First-principles data

1. IrO2 (space group P42/mnm): MACE-MPA-0 (machine-learned potential) (remark: without LO-TO splitting) highest optical phonon frequency at Γ 661 1/cm; vs experiment: highest zone-centre phonon = 752 cm⁻¹ (rutile, A1g, highest of Raman-active modes only, Raman scattering)
2. CaBiI (space group #69), at 6 gigapascals: DFT-PBE a 6.603 Å, b 9.460 Å, unit-cell edge length c 11.34 Å, D$_{calc}$ 7.051 g/cc, ⟨d$_{NN}$⟩ 3.069 Å, shortest Bi–neighbor distance in the first coordination shell 3.088 Å
3. La$_{2}$MnVO$_{6}$ (space group #148): DFT-PBE mean atomic volume 12.4 Å^3/atom
4. AgInCl₄ (space group C2/m), +1.5% biaxial strain in the (100) plane: PET-OMAD-S+D3(BJ) (machine-learned potential) (remark: without LO-TO splitting) highest optical phonon frequency at Γ 290 1/cm
5. Zn$_{2}$SnGeO$_{6}$ (space group #146): rigid-ion Morse (force field) mean atomic volume 10.4 Å^3/atom
6. cubic HfO$_{2}$ (space group #225), at 9 gigapascals: DFT-r2SCAN a 4.983 Å, D$_{calc}$ 11.30 g/cc, ⟨d$_{NN}$⟩ 2.158 Å, shortest O–neighbor distance in the first coordination shell 2.158 Å, longest O bond length in the first coordination shell 2.158 Å, volume change -2.989 %; vs experiment: HfO2 (cubic, Fm-3m) at ambient pressure: a = 5.125 Å; HfO2 (fluorite, Fm-3m) at ambient pressure: density = 10.3 g/cm³ (high-temperature phase)
7. TiV$_{2}$WN$_{4}$ (space group #25): GFN1-xTB (tight binding) mean atomic volume 8.1 Å^3/atom
8. RuLaSr$_{2}$O$_{6}$ (space group R-3): DFT-PBE average electron effective mass 0.83 m₀
9. FeIr2Sn3 (space group Cmmm), on the lattice of FeCo2Sn3: DFT (LDA) net magnetic moment μ 0.22 Bohr magnetons per atom
10. Cs2ScTa2O8 (space group P4/mmm): DFT-PBE mean atomic volume 17.5 Å^3/atom
11. NbP (space group #109): DFT-PBEsol Hill-averaged shear modulus G$_{H}$ 108.2 GPa, polycrystalline Young's modulus (Hill) 275.6 GPa, elastic stiffness coefficient c$_{11}$ 345.9 GPa, elastic stiffness coefficient c$_{12}$ 168.3 GPa, elastic stiffness coefficient c$_{13}$ 139.0 GPa, elastic stiffness coefficient c$_{33}$ 264.7 GPa; vs experiment: C11 = 350 GPa (tetragonal non-centrosymmetric, single crystal, 77 K, ultrasound pulse-echo), C33 = 280 GPa (tetragonal, 1.8 K, ultrasound pulse-echo with density)
12. Ru$_{2}$NiCo (space group #166): DFT-PBEsol ρ × λ (directional average) 4.867 10⁻¹⁶ Ω m², resistivity–mean free path product in the basal plane 4.224 10⁻¹⁶ Ω m², ρλ along the c-axis 7.000 10⁻¹⁶ Ω m²
13. LaNiBN (space group P4/nmm), +0.8% biaxial strain in the (110) plane: DFT-PBEsol mean atomic volume 12.8 Å^3/atom; vs experiment: unstrained LaNiBN (P4/nmm): volume = 13.29 Å³/atom (diffraction)
14. rutile TiO$_{2}$ (space group #136), biaxial ε$_{∥}$ = -0.5%, (001) plane: GW (G₀W₀@PBEsol) calculated bandgap energy 3.26 eV; vs experiment: unstrained TiO2 (rutile, P42/mnm): band gap = 3.0 eV
15. ordered AgI$_{0.5}$Br$_{0.5}$ (space group #74): GFN1-xTB (tight binding) configurational energy (P4/nmm ordering taken as zero) -8.346 meV atom⁻¹
16. TiGeO$_{4}$ (space group #14), keeping the SnGeO$_{4}$ lattice: LAK directional harmonic mean hole mass ⟨1/m$_{h}$*⟩⁻¹ 1.889 m₀